Calculated properties

Q: What does PET-OMat-S (machine-learned potential) give for RbN2 in I4/mmm (+0.75% biaxial strain in the (100) plane)?
A: The V/N is 23.1 Å^3/atom.

Task: estimate the DFT-PBE result for BiCuSeO in P4/nmm, tetragonal.
Answer: V/N 17.7 Å^3/atom

Q: What does DFT-PBE give for L21 Co2FeIn?
A: The V/N is 13.3 Å^3/atom.
In experiments on it, the volume is 11.67 Å³/atom (diffraction).

Q: What does DFT-PBEsol give for bcc Fe?
A: The V/N is 10.8 Å^3/atom.
As measured, it has a volume of 11.78 Å³/atom (298 K, diffraction).

Q: What does DFT-r2SCAN give for ZrTiV2N4 in P2/m, monoclinic (+2.4% (001) biaxial strain) (remark: doubtful)?
A: The V/N is 10.0 Å^3/atom.

Q: What does vdW-DF-C09 give for 2H-SnS2 in P-3m1, trigonal?
A: The V/N is 22.5 Å^3/atom.

Q: What does SevenNet-0 (machine-learned potential) give for LaGa2 in P6/mmm, hexagonal?
A: The V/N is 24.1 Å^3/atom.
Measurements on it find a volume of 23.72 Å³/atom (293 K, diffraction).

Q: What does vdW-DF-cx give for HfSeTe in P2/m, monoclinic (under uniaxial strain of +2.4% in the [100] direction)?
A: The V/N is 27.6 Å^3/atom.

Task: estimate the DFT-r2SCAN result for ordered Zr0.25Ti0.75Si2 in Amm2, orthorhombic (under uniaxial strain of -1.5% in the [100] direction).
Answer: V/N 14.7 Å^3/atom

Task: estimate the DFT-PBE result for PbAl2ZrO6 in R32, rhombohedral.
Answer: V/N 10.8 Å^3/atom

Q: What does DFT (LDA) give for L10 FePt?
A: The V/N is 13.0 Å^3/atom.
Measurements on it find a volume of 13.80 Å³/atom (diffraction).

Task: estimate the DFT-PBEsol result for EuIn2Si2 in P4mm, tetragonal.
Answer: V/N 27.3 Å^3/atom

Q: What does AM05 give for C15 CaPd2 in Fd-3m (at 1.5 GPa)?
A: The V/N is 18.1 Å^3/atom.

Q: What does DFT (LDA) give for Ca3P2 in P-3m1, trigonal?
A: The V/N is 24.1 Å^3/atom.

Q: What does MACE-MPA-0 (machine-learned potential) give for IrCoAl2 in Fm-3m, cubic (under uniaxial strain of +2% in the [111] direction)?
A: The V/N is 13.0 Å^3/atom.

Task: estimate the PET-OMAD-S (machine-learned potential) result for Hg4SnGeSe8 in C2.
Answer: V/N 26.8 Å^3/atom

Task: estimate the DFT-PBEsol result for ordered TiSi0.5Ge0.5 in Pmmm, orthorhombic (under uniaxial strain of +1.6% in the [100] direction).
Answer: V/N 14.9 Å^3/atom

Q: What does DFT-PBEsol give for PbGe4Se5 in I4/mmm, tetragonal?
A: The V/N is 23.2 Å^3/atom.

Q: What does MACE-MPA-0 (machine-learned potential) give for Ta3Nb3C2P4 in P-3m1, trigonal?
A: The V/N is 14.2 Å^3/atom.

Q: What does GFN1-xTB (tight binding) give for ZrSe2 in P4_2/nmc, tetragonal?
A: The V/N is 23.9 Å^3/atom.

Q: What does DFT (LDA) give for GeBi2Sb2Se7 in P3m1 (+0.5% biaxial strain in the (0001) plane)?
A: The V/N is 25.6 Å^3/atom.

Q: What does DFT-PBE give for AgCu5Sb2 in Amm2?
A: The V/N is 16.3 Å^3/atom.

Q: What does MACE-MPA-0 (machine-learned potential) give for Al3NP2 in C222, orthorhombic (under uniaxial strain of -1% in the [100] direction)?
A: The V/N is 16.6 Å^3/atom.

Task: estimate the DFT-PBEsol result for C14 YOs2 in P63/mmc.
Answer: V/N 17.5 Å^3/atom